Computed values

Q: What does hybrid DFT (HSE06) give for Zr2Al (I4/mcm)?
A: The V/N is 21.0 A^3/atom.

Q: What does r2SCAN+D3(BJ) give for Ca2VAsO7 (Cm, no. 8)?
A: The V/N is 14.4 A^3/atom.

Task: estimate the DFT-PBEsol result for Al2NP (Pmn21, no. 31) (pressure: 3 GPa).
Answer: V/N 14.2 A^3/atom

Q: What does hybrid DFT (HSE06) give for Sc2TiNbGe2 (P-4m2, no. 115)?
A: The V/N is 18.7 A^3/atom.

Q: What does DFT (r2SCAN) give for HgZnS2 (P3m1, no. 156)?
A: The V/N is 22.6 A^3/atom.

Task: estimate the hybrid DFT (HSE06) result for VW3CN3 (Amm2, no. 38).
Answer: V/N 9.7 A^3/atom

Q: What does PET-OMat-S (machine-learned potential) give for Y2Co2RhGe (C2/m, no. 12)?
A: The V/N is 16.6 A^3/atom.

Task: estimate the MS0 result for NbRu2Al (Fm-3m) (+1% biaxial strain in the (001) plane).
Answer: V/N 14.7 A^3/atom
Experiment gives unstrained NbRu2Al (Fm-3m) a volume of 14.43 Å³/atom (diffraction).

Task: estimate the MACE-MPA-0 (machine-learned potential) result for AgInSe2 (R-3m, no. 166) (under biaxial strain of +0.75% in the (11-20) plane).
Answer: V/N 23.3 A^3/atom
In the lab, unstrained AgInSe2 (I-42d) shows a volume of 27.00 Å³/atom (diffraction).

Task: estimate the DFT (r2SCAN) result for Y6MoO12 (R-3, no. 148) (-3% uniaxial deformation along [11-20]).
Answer: V/N 13.3 A^3/atom

Q: What does DFT (r2SCAN) give for CdHgZn4Se2Te4 (C2)?
A: The V/N is 28.7 A^3/atom.

Q: What does rev-vdW-DF2 give for HfZrS4 (P-3m1, no. 164) (under biaxial strain of +0.75% in the (0001) plane)?
A: The V/N is 22.6 A^3/atom.

Q: What does HSE12 give for Ti2Sn (P63/mmc)?
A: The V/N is 17.8 A^3/atom.
In experiments on it, the volume is 17.81 Å³/atom (diffraction).

Q: What does DFT (LDA) give for CaMgBiCl (R-3m)?
A: The V/N is 26.6 A^3/atom.

Task: estimate the DFT (LDA) result for RhPtAl2 (Pmmm, no. 47).
Answer: V/N 13.5 A^3/atom

Task: estimate the DFT-PBEsol result for TaNbSi2As2 (P4mm).
Answer: V/N 15.8 A^3/atom

Q: What does DFT-PBEsol give for SnGe2C (R3m) (at 2 GPa)?
A: The V/N is 18.8 A^3/atom.

Task: estimate the PET-MAD-S 1.6 (machine-learned potential) result for Ga2AlN3 (P3m1, no. 156) (-1.5% uniaxial deformation along [0001]).
Answer: V/N 11.0 A^3/atom

Q: What does HISS give for Al3NAs2 (Imm2, no. 44)?
A: The V/N is 17.5 A^3/atom.

Task: estimate the DFT-PBEsol result for CaMg5P4 (P-3m1) (+0.8% biaxial strain in the (0001) plane).
Answer: V/N 20.4 A^3/atom

Task: estimate the PET-OMat-S+D3(BJ) (machine-learned potential) result for In2Ga3N5 (I-4m2, no. 119).
Answer: V/N 13.1 A^3/atom

Task: estimate the PET-OMAD-S (machine-learned potential) result for tetragonal zircon BiVO4 (I41/amd, no. 141) (under biaxial strain of +2.25% in the (001) plane).
Answer: V/N 14.7 A^3/atom
Experimentally, unstrained BiVO4 (I41/amd) has a volume of 14.63 Å³/atom (diffraction).

Q: What does DFT (r2SCAN) give for Au3Ni (P63/mmc, no. 194)?
A: The V/N is 15.8 A^3/atom.

Task: estimate the WC result for Ba2C2Te (C2/m, no. 12).
Answer: V/N 30.1 A^3/atom

Q: What does hybrid DFT (HSE06) give for RuIr3 (Cmmm)?
A: The V/N is 13.8 A^3/atom.

Q: What does DFT-PBEsol give for SrPtZn (P4/nmm)?
A: The V/N is 22.2 A^3/atom.

Q: What does HISS give for Sr2Bi2O7 (Imma, no. 74)?
A: The V/N is 14.7 A^3/atom.

Task: estimate the DFT (r2SCAN) result for 2H-ZnSe.
Answer: V/N 22.8 A^3/atom
When it is measured, the volume is 22.39 Å³/atom (diffraction).

Task: estimate the HISS result for Ca4MgS5 (Immm, no. 71).
Answer: V/N 22.0 A^3/atom

Q: What does MACE-MPA-0 (machine-learned potential) give for ScZrN2 (C2/m, no. 12)?
A: The V/N is 11.8 A^3/atom.

Q: What does r2SCAN+rVV10 give for ZnSeO4 (I41/a, no. 88)?
A: The V/N is 11.4 A^3/atom.

Q: What does BEEF-vdW give for ScAlNAs (R3m, no. 160)?
A: The V/N is 18.4 A^3/atom.